Calculated properties

Measurements on Ba2NiF6 (tetragonal, I4/mmm) find an ordered moment of 1.9 μB (for Ni, 4.2 K). According to PBEsol+U, Ba2NiF6 [#164] has a largest on-site spin moment of 1.764 Bohr magnetons. According to r2SCAN meta-GGA, Sr4SeTe3 [#65] (uniaxial strain ε = +2.4% along [100]) has a mean atomic volume of 36.4 Å3/atom. At the HSE06+D3 level, WSSe [P3m1] (P3m1 order with 20% unlike pairs) shows a mean atomic volume of 19.1 Å3/atom. According to M06-SX, ZnSnAsP [I212121] (+3.6% uniaxial strain along [100], other dimensions held) has a calculated minimum direct band gap of 1.044 eV. According to HSE06+D3, C12H18Cd2Cl4N6Se2 [#2] has a calculated energy gap of 3.71 eV. According to BEEF-vdW, TiNi2Ga [#123] has a C13 of 117.8 GPa, a C33 of 207.2 GPa, a C44 of 59.76 GPa, a Poisson's ratio ν_H in the Hill approximation of 0.348, a polycrystalline longitudinal sound velocity of 5.332 km/s and an aggregate shear-wave velocity V_S of 2.572 km/s. According to r2SCAN meta-GGA, MnNi5Ga6 [Immm] (remark: not the ground state; doubtful: it relaxed to a cell whose proportions differ from the given one's by over 8%) has a density of states N(E) averaged over approximately E_F ± 0.4 eV of 0.464 states/eV per atom, a spin polarisation near the Fermi level of -12.61 % and a largest on-site spin moment of 3.423 Bohr magnetons. Experimentally, ZrSe3 (P21/m) has a volume of 23.74 Å³/atom (diffraction). According to r²SCAN+D3(BJ), ZrSe3 [#63] has a mean atomic volume of 24.3 Å3/atom. At the HSE06 hybrid DFT level, Al2SnTe [#122] shows a calculated energy gap of 1.66 eV. According to r2SCAN meta-GGA, SnGeC4 [P3m1] has an E_f of 1.20 eV/atom. At the DFT-LDA level, an ultrathin sheet of SnSiS2Se2 shows a calculated minimum direct band gap of 0.606 eV. At the DFT (PBEsol) level, GdAgOTe [#129] shows a mean atomic volume of 20.0 Å3/atom.